Formula	Space group	Theory	Result	experiment
Sr2AuAs	Fm-3m	PBEsol	calculated smallest valence-to-conduction band gap at the same k-point 0.750 eV	-
Ba3GeO	Imma	HSE06	calculated smallest valence-to-conduction band gap at the same k-point 0.313 eV; harmonic mean of the directional hole effective masses 0.171 m_e	Ba3GeO (Pnma): optical gap = 0.58 eV (at an unstated temperature, by diffuse reflectance, on a polycrystal)